Simulation summary

CoAs2O6 in P-31m | DFT-PBEsol (remark: not the ground state; without LO-TO splitting) | maximum zone-center phonon frequency (no LO-TO splitting): 684 cm⁻¹
BNbO4 in I-4, with the lattice vectors of BVO4 | DFT-r2SCAN (remark: without LO-TO splitting) | maximum zone-center phonon frequency (no LO-TO splitting): 1036 cm⁻¹
Sc2InGaO6 in P-3m1, -1% uniaxial strain along [0001] | DFT-r2SCAN (remark: without LO-TO splitting) | maximum zone-center phonon frequency (no LO-TO splitting): 663 cm⁻¹
FePt2Ni in P4/mmm, +1% biaxial strain in the (001) plane | DFT-PBEsol (remark: without LO-TO splitting) | maximum zone-center phonon frequency (no LO-TO splitting): 233 cm⁻¹
InPS3Se in P1, +3% uniaxial strain along [001], other dimensions held | DFT-PBEsol (remark: without LO-TO splitting) | maximum zone-center phonon frequency (no LO-TO splitting): 532 cm⁻¹
Ga3AlP2Bi2 in Amm2 | DFT-r2SCAN (remark: without LO-TO splitting) | maximum zone-center phonon frequency (no LO-TO splitting): 386 cm⁻¹
RhBr3 in C2/m, at a pressure of 1 GPa | PET-MAD-S 1.6+D3(BJ) (machine-learned potential) (remark: without LO-TO splitting) | maximum zone-center phonon frequency (no LO-TO splitting): 250 cm⁻¹
LiNO3 in R-3c | HSEsol (remark: without LO-TO splitting) | maximum zone-center phonon frequency (no LO-TO splitting): 1493 cm⁻¹; vs observed: highest zone-centre phonon 1385 cm⁻¹ (single crystal, polarized Raman spectroscopy)
In5As3SO2 in Pmm2 | DFT-r2SCAN (remark: without LO-TO splitting) | maximum zone-center phonon frequency (no LO-TO splitting): 509 cm⁻¹
ScTiMn4 in F-43m | SevenNet-0 (machine-learned potential) (remark: without LO-TO splitting) | maximum zone-center phonon frequency (no LO-TO splitting): 317 cm⁻¹
Sb6S3Se2Te4 in Cm, at a pressure of 4.5 GPa | r2SCAN+D3(BJ) (remark: without LO-TO splitting) | maximum zone-center phonon frequency (no LO-TO splitting): 261 cm⁻¹
SrTiN2 in R-3m | DFT-PBEsol (remark: without LO-TO splitting) | maximum zone-center phonon frequency (no LO-TO splitting): 619 cm⁻¹
CoN in F-43m, uniaxially strained by -1.5% along [110] | DFT-PBEsol (remark: without LO-TO splitting) | maximum zone-center phonon frequency (no LO-TO splitting): 647 cm⁻¹
CrB-type YSi in Cmcm | HISS (remark: without LO-TO splitting) | maximum zone-center phonon frequency (no LO-TO splitting): 357 cm⁻¹
BaAs3 in C2/m, biaxially strained by -0.8% in the (001) plane | DFT-r2SCAN (remark: without LO-TO splitting) | maximum zone-center phonon frequency (no LO-TO splitting): 253 cm⁻¹
Mg2Cd3Se3Te2 in R3m | DFT-r2SCAN (remark: without LO-TO splitting) | maximum zone-center phonon frequency (no LO-TO splitting): 315 cm⁻¹
CuNb2Sb3 in P-4m2, uniaxially strained by -1.5% along [001] | DFT-r2SCAN (remark: without LO-TO splitting) | maximum zone-center phonon frequency (no LO-TO splitting): 232 cm⁻¹
Na2GaAlO4 in I-4 | MACE-MPA-0 (machine-learned potential) (remark: without LO-TO splitting) | maximum zone-center phonon frequency (no LO-TO splitting): 732 cm⁻¹
Sr3Bi2Se6 in R-3m, uniaxially strained by -1% along [1-100] | MACE-MPA-0+D3(BJ) (machine-learned potential) (remark: without LO-TO splitting) | maximum zone-center phonon frequency (no LO-TO splitting): 197 cm⁻¹
B3PAsSb in P3m1 | PET-MAD-S 1.6 (machine-learned potential) (remark: without LO-TO splitting) | maximum zone-center phonon frequency (no LO-TO splitting): 790 cm⁻¹
YCuIn5 in P4/mmm | HSEsol (remark: without LO-TO splitting) | maximum zone-center phonon frequency (no LO-TO splitting): 178 cm⁻¹
InGaAl4N3P3 in Cm, uniaxially strained by -3% along [100] | DFT-PBEsol (remark: without LO-TO splitting) | maximum zone-center phonon frequency (no LO-TO splitting): 703 cm⁻¹
Hg2Zn3Se4Te in R3m, at 4 GPa | BEEF-vdW (remark: without LO-TO splitting) | maximum zone-center phonon frequency (no LO-TO splitting): 234 cm⁻¹
double perovskite Ca3WO6, sheared by +1.5% between the [100] and [010] axes | DFT-PBEsol (remark: without LO-TO splitting) | maximum zone-center phonon frequency (no LO-TO splitting): 799 cm⁻¹; vs observed: unstrained Ca3WO6 (P21/c): highest zone-centre phonon 811 cm⁻¹ (powder, Raman)